Computed values

Experimentally, VGe2 (C40 (CrSi2 type), P6222) has a = 4.806, c = 6.634 Å (metastable, synthesized at high pressure, X-ray powder diffraction). At the r²SCAN level, VGe2 in P6222 (+2.4% biaxial strain in the (11-20) plane) shows a lattice constant c of 6.721 Å, a crystallographic density D_x of 7.264 g/cc, an average nearest-neighbor distance ⟨d_NN⟩ of 2.627 Å, a min. V–1NN distance of 2.635 Å, a longest V bond length in the first coordination shell of 2.848 Å and an ε_⊥ (normal to the (11-20) plane) of -1.067 %.

At the r²SCAN level, Ti4W5 in P-3m1 (-1% biaxial strain in the (10-10) plane) shows a lattice constant c of 7.986 Å, a crystallographic density D_x of 12.93 g/cc, an average nearest-neighbor distance ⟨d_NN⟩ of 2.589 Å, a min. Ti–1NN distance of 2.577 Å, a longest Ti bond length in the first coordination shell of 3.192 Å and an ε_⊥ (normal to the (10-10) plane) of 0.976 %.

At the r²SCAN level, Mg3VNi4 in R-3m (-0.8% [11-20] uniaxial strain) shows a lattice constant c of 20.59 Å, a crystallographic density D_x of 5.679 g/cc, an average nearest-neighbor distance ⟨d_NN⟩ of 2.473 Å, a min. Ni–1NN distance of 2.405 Å, a longest Ni bond length in the first coordination shell of 2.974 Å and an average transverse strain of 0.246 %.

Experiment gives unstrained CdTe (P63mc) a = 4.57, c = 7.47 Å. Experiment gives unstrained CdTe (wurtzite, P63mc) a density of 5.9 g/cm³ (300 K). According to r²SCAN, wurtzite cadmium telluride in P6_3mc (ε_biax = -0.8% in the (10-10) plane) has a lattice constant c of 7.536 Å, a crystallographic density D_x of 5.692 g/cc, an average nearest-neighbor distance ⟨d_NN⟩ of 2.831 Å, a min. Cd–1NN distance of 2.831 Å, a longest Cd bond length in the first coordination shell of 2.837 Å and an ε_⊥ (normal to the (10-10) plane) of 0.814 %.

At the r²SCAN level, K2TeBrCl5 in I4mm (-1.2% [100] uniaxial strain) shows a lattice constant c of 10.46 Å, a crystallographic density D_x of 2.839 g/cc, an average nearest-neighbor distance ⟨d_NN⟩ of 2.790 Å, a min. Br–1NN distance of 2.694 Å, a longest Br bond length in the first coordination shell of 2.694 Å and an average transverse strain of 0.334 %.

According to GGA-PBEsol, Fe3Pd5 in P4/mmm (-1.6% [100] uniaxial strain) has a lattice constant c of 15.00 Å, a crystallographic density D_x of 10.79 g/cc, an average nearest-neighbor distance ⟨d_NN⟩ of 2.614 Å, a min. Fe–1NN distance of 2.609 Å, a longest Fe bond length in the first coordination shell of 2.700 Å and an average transverse strain of 0.464 %.

According to r²SCAN, CuBiO2 in Pma2 (remark: doubtful) has a lattice constant c of 4.260 Å and a shortest interatomic distance involving Bi of 2.206 Å.

At the GGA-PBEsol level, CsTaF6 (cesium hexafluorotantalate(V)) in R-3 (remark: doubtful) shows a lattice constant c of 17.32 Å.

At the HSE level, SiGe4C3 in I-42m (ε_biax = +1.5% in the (100) plane) shows a lattice constant c of 9.722 Å, a crystallographic density D_x of 5.171 g/cc, an average nearest-neighbor distance ⟨d_NN⟩ of 2.058 Å, a min. Ge–1NN distance of 2.013 Å, a longest Ge bond length in the first coordination shell of 2.291 Å and an ε_⊥ (normal to the (100) plane) of -1.017 %.

Measurements on unstrained Mo2B (tetragonal, I4/mcm) find c = 4.735 Å and a density of 9.26 g/cm³. According to r²SCAN, tetragonal dimolybdenum boride (ε_biax = -3% in the (100) plane) has a lattice constant c of 4.615 Å, a crystallographic density D_x of 9.530 g/cc, an average nearest-neighbor distance ⟨d_NN⟩ of 2.328 Å, a min. Mo–1NN distance of 2.338 Å, a longest Mo bond length in the first coordination shell of 3.016 Å and an ε_⊥ (normal to the (100) plane) of 2.702 %.

According to HSE, CdInGaGeN4 in I-4 (-3% [100] uniaxial strain) has a lattice constant c of 9.132 Å, a crystallographic density D_x of 6.768 g/cc, an average nearest-neighbor distance ⟨d_NN⟩ of 1.955 Å, a min. N–1NN distance of 1.859 Å, a longest N bond length in the first coordination shell of 2.242 Å and an average transverse strain of 1.194 %.

At the r²SCAN level, CaAuSb in P63mc (+0.8% biaxial strain in the (10-10) plane) shows a lattice constant c of 8.163 Å, a crystallographic density D_x of 7.779 g/cc, an average nearest-neighbor distance ⟨d_NN⟩ of 2.878 Å, a min. Au–1NN distance of 2.714 Å, a longest Au bond length in the first coordination shell of 3.504 Å and an ε_⊥ (normal to the (10-10) plane) of -0.547 %.

According to r²SCAN, Ga6AlAs6Sb in R3m (ε_biax = +1.5% in the (11-20) plane) has a lattice constant c of 70.61 Å, a crystallographic density D_x of 4.994 g/cc, an average nearest-neighbor distance ⟨d_NN⟩ of 2.487 Å, a min. Ga–1NN distance of 2.469 Å, a longest Ga bond length in the first coordination shell of 2.681 Å and an ε_⊥ (normal to the (11-20) plane) of -0.736 %.

According to r2SCAN+D3(BJ), AlGaPbBr6 in R3 (+1% [11-20] uniaxial strain) has a lattice constant c of 22.23 Å, a crystallographic density D_x of 4.298 g/cc, an average nearest-neighbor distance ⟨d_NN⟩ of 2.448 Å, a min. Al–1NN distance of 2.325 Å, a longest Al bond length in the first coordination shell of 2.434 Å and an average transverse strain of -0.263 %.

In the lab, unstrained Ti5Te4 (Ti5Te4 type, I4/m) shows a = 10.16, c = 3.77 Å. At the r²SCAN level, Ti5Te4 in I4/m (-1% [110] uniaxial strain) shows a lattice constant c of 3.766 Å, a crystallographic density D_x of 6.400 g/cc, an average nearest-neighbor distance ⟨d_NN⟩ of 2.791 Å, a min. Te–1NN distance of 2.776 Å, a longest Te bond length in the first coordination shell of 2.898 Å and an average transverse strain of 0.301 %.

Experimentally, unstrained LiMnAs (LiMnP type, P4/nmm) has a density of 4.02 g/cm³ (measured density). Experimentally, unstrained LiMnAs (tetragonal, P4/nmm) has a = 4.255, c = 6.164 Å (293 K, powder XRD). According to GGA-PBEsol, LiMnAs in P4/nmm (+0.5% biaxial strain in the (100) plane) has a lattice constant c of 6.069 Å, a crystallographic density D_x of 4.510 g/cc, an average nearest-neighbor distance ⟨d_NN⟩ of 2.516 Å, a min. Mn–1NN distance of 2.471 Å, a longest Mn bond length in the first coordination shell of 2.475 Å and an ε_⊥ (normal to the (100) plane) of -0.285 %.